- GeTiO3 [Pm-3m]: HSE06 theoretical band gap 3.18 eV
- Zn2SSe [P3m1]: PBEsol volume 20.8 Å³ per atom
- KO4I [I41/a]: PBEsol density 3.669 g/cm³, lattice constant a 5.773 Å, lattice constant c 12.49 Å [experimental value: density = 3.618 g/cm³ (tetragonal, 288 K), a = 5.726, c = 12.607 Å (single crystal, 297 K, single-crystal X-ray diffraction)]
- ZnCs4PAs [R3m]: PBEsol mean electron effective mass 0.27 electron masses
- VHfGeO6 [P3m1], under 10 GPa: PBEsol net magnetic moment 0.11 μB per atom
- FeCoPtNi [Pmmm], -1.5% uniaxial strain along [010]: PBEsol net magnetic moment 1.38 μB per atom [experimental value: unstrained FeCoPtNi (alloy, Fm-3m): saturation moment per atom = 1.452 μB (50 K, isothermal magnetization)]
- Pb5SnS3Se3 [Cm]: PBE (remark: without LO-TO splitting) highest zone-center phonon frequency 206 cm⁻¹
- BeZnSeTe [Pmm2], +3.6% biaxial strain in the (100) plane: PBE+D3(BJ) lattice constant a 3.906 Å, lattice constant b 4.101 Å, lattice constant c 5.925 Å, density 4.915 g/cm³, mean distance to the nearest neighbour 2.467 Å, shortest distance from Se to its first shell of neighbours 2.413 Å
- In3AlN4 (indium aluminum nitride) [Cm], +0.75% isotropic strain within the (001) plane: r2SCAN hole mass (harmonic mean over directions) 0.293 m_e, energy relative to the unstrained cell 1.113 meV/atom, mean in-plane stress, positive in tension 1.829 GPa
- triclinic ruthenium tetraphosphide: PET-OMAD-S (machine-learned potential) volume 15.3 Å³ per atom [experimental value: volume = 15.44 Å³/atom (diffraction)]
- Li2NbAsO6 [R3]: MACE-MPA-0 (machine-learned potential) (remark: without LO-TO splitting) highest zone-center phonon frequency 689 cm⁻¹
- Sn3ZrS4Se4 [P3m1]: LAK (remark: doubtful: it includes the strain energy of another functional's geometry) formation energy -0.68 eV per atom
- Al2PAs [R3m]: PBE volume 22.1 Å³ per atom
- baddeleyite titanium(IV) oxide: PBE formation energy -3.00 eV per atom [experimental value: TiO2 (rutile, P42/mnm): formation enthalpy = -219 kcal/mol (298 K)]
- Ag-Cu-Sn compound AgCu5Sn2 [Pmm2], -0.8% isotropic strain within the (001) plane: r2SCAN (remark: doubtful: the k-mesh, or the interpolation on it, may be too coarse) lattice constant b 5.744 Å, lattice constant c 4.808 Å, shortest distance from Cu to its first shell of neighbours 2.607 Å, longest distance from Cu to its first shell of neighbours 3.136 Å
- SrHfO3 [P4mm]: PBEsol volume 13.9 Å³ per atom